Simulation summary

Compound	Space group	Case	Method	Remark	Volume [Å³/atom]	measured
W3GeSi5	Cm	+3% uniaxial strain along [010]	DFT-PBEsol	-	14	-
cubic elemental iron	Fm-3m	-	DFT-r2SCAN	doubtful	10	volume = 11.58 Å³/atom (diffraction)
InGa3Sb4	Pmm2	-	DFT-PBEsol	-	30	-
double perovskite barium yttrium niobate	-	under biaxial strain of -1% in the (111) plane	rev-vdW-DF2	-	15	unstrained Ba2YNbO6 (Fm-3m): volume = 14.99 Å³/atom (diffraction)
wurtzite magnesium telluride	-	under biaxial strain of -2.4% in the (0001) plane	DFT-PBEsol	-	33	unstrained MgTe (P63mc): volume = 33.00 Å³/atom (diffraction)
PbGe	R3m	-	DFT-r2SCAN	-	32	-
omega-elemental tantalum	-	-	DFT-PBE	-	19	Ta (P-421m): volume = 18.34 Å³/atom (diffraction)
orthorhombic NbIrGe	Pnma	under biaxial strain of +1.5% in the (001) plane	MACE-MPA-0 (machine-learned potential)	-	16	unstrained NbIrGe (Pnma): volume = 15.52 Å³/atom (diffraction)
rhombohedral BiSbSe2Te	R3m	under biaxial strain of -0.75% in the (0001) plane	revPBE+D3	-	29	-
trigonal Ge2BiGaTe5	P3m1	-	rev-vdW-DF2	-	29	-
rhombohedral SnSi6C7	R3m	at p = 4 GPa	DFT-PBE	-	11	-
InNaO	P-42m	-	DFT-r2SCAN	-	21	-
monoclinic GeSiO4	Cc	-	BLYP	-	15	-
hexagonal barium metatitanate	-	-	MACE-MPA-0 (machine-learned potential)	-	14	volume = 13.21 Å³/atom (296 K, diffraction)
GaAl2PAs2	P3m1	+1% biaxial strain in the (0001) plane	WC	-	22	-
tetragonal RbAgO	I4/mmm	under biaxial strain of -1% in the (001) plane	DFT-PBEsol	-	24	unstrained RbAgO (I4/mmm): volume = 23.74 Å³/atom (diffraction)